Computed values

We ran HSE06 on CaHfO<sub>3</sub> [R-3, no. 148] and found that its calculated band gap is 6.67 eV.

We ran r2SCAN on TiVC2 [R-3m] and found that its calculated band gap is 0.00 eV.

We ran r2SCAN on Ga<sub>3</sub>BAs<sub>4</sub> [I-42m, no. 121] and found that its calculated band gap is 1.19 eV.

We ran HSE06 on Sr<sub>4</sub>Cd<sub>4</sub>SbAs<sub>3</sub>F<sub>4</sub> [P4mm, no. 99] and found that its calculated band gap is 1.62 eV.

Experiment gives BeGeN2 (Pmc21) a band gap of 4.9 eV (powder, diffuse reflectance). When BeGeN<sub>2</sub> [Pna2<sub>1</sub>, no. 33] is calculated with HSE06, the calculated band gap is 5.00 eV.

When Zn<sub>20</sub>O<sub>19</sub> [Pm, no. 6] is calculated with HSE06, the calculated band gap is 2.39 eV.

In experiments on LuGa3 (Pm-3m), the band gap is 0 eV (a metal, no gap). We ran r2SCAN on LuGa<sub>3</sub> [Pm-3m, no. 221] and found that its calculated band gap is 0.00 eV.

When ZnS (sphalerite, F-43m) is measured, the band gap is 3.6 eV (at Γ). We ran r2SCAN on ZnS [P4<sub>2</sub>/mnm, no. 136] and found that its calculated band gap is 2.85 eV.

When Ba<sub>4</sub>N<sub>2</sub>Br [R-3m, no. 166] is calculated with r2SCAN+rVV10, the calculated band gap is 0.00 eV.

We ran r2SCAN on HfAl [R-3m, no. 166] and found that its calculated band gap is 0.00 eV.

We ran r2SCAN on TiTaC [Imma] and found that its calculated band gap is 0.00 eV.

We ran PBEsol on Mg<sub>2</sub>Pd<sub>5</sub>P<sub>2</sub> [P4/mmm, no. 123] and found that its calculated band gap is 0.00 eV.